Computed values

[r2SCAN+rVV10] In2SnBi3 (P21/m): ρλ product along the least favorable axis = 16.9 ×10⁻¹⁶ Ω m²
[DFT (r2SCAN)] Au2AgIn (I-4m2): ωp = 7.75 eV, √⟨v_F²⟩ = 12.4 ×10⁵ m/s, product of electrical resistivity ρ and carrier mean free path λ = 10.4 ×10⁻¹⁶ Ω m², minimum unscreened plasma frequency = 7.18 eV, largest intraband plasma frequency = 8.03 eV, resistivity–mean free path product along the best axis = 10.1 ×10⁻¹⁶ Ω m²
[r2SCAN+rVV10] TaNSe (R-3m): conduction-band density-of-states effective mass = 4.2 m_0, effective density of states in the conduction band at room temperature = 2.2e+20 cm⁻³, E_CB2 − E_CB1 = 0.50 eV, hole effective mass = 0.46 m_0, mh* (DOS) = 1.2 m_0, effective density of states in the valence band at room temperature = 3.5e+19 cm⁻³
[r2SCAN shifted to the HSE06 gap] indium tin sulfide (In10SnS14) (Pm): theoretical absorption threshold measured from the band-gap energy = 0.21 eV, direct absorption edge (α = 10 μm⁻¹) = 2.80 eV, α_direct at λ = 589 nm = 2.6 per μm, ideal solar cell efficiency for a 0.5 μm thick absorber with direct absorption only = 20.3 %
[r2SCAN+U] guyanaite (chromium oxyhydroxide) (Pmn2_1): bulk modulus K = 182 GPa [measured: bulk modulus 191 GPa (300 K, synchrotron X-ray diffraction to 6.2 GPa)]
[r2SCAN+U] cesium actinium plutonium oxide (Cs2Ac2PuO6) (C2/m): energy separation between the spin-up and spin-down valence band maxima = 1.05 eV, opposite-spin conduction band edge above the CBM = 0.79 eV
[DFT (r2SCAN)] nickel gallium germanide (Ni7GaGe2) (I4/mmm): gallium electric field gradient (Vzz) = -1.87 ×10²¹ V/m², EFG asymmetry (Ga) = 0.00, abs(CQ) for Ga = 7.73 MHz, highest NQR transition frequency for Ga = 3.87 MHz, germanium electric field gradient (Vzz) = -0.11 ×10²¹ V/m², EFG asymmetry (Ge) = 0.00
[r2SCAN+rVV10] BaLaCuTeSeS (Pnma): tellurium electric field gradient (Vzz) = 7.97 ×10²¹ V/m², EFG asymmetry (Te) = 0.55, selenium electric field gradient (Vzz) = 7.25 ×10²¹ V/m², EFG asymmetry (Se) = 0.43, sulfur electric field gradient (Vzz) = 6.35 ×10²¹ V/m², EFG asymmetry (S) = 0.25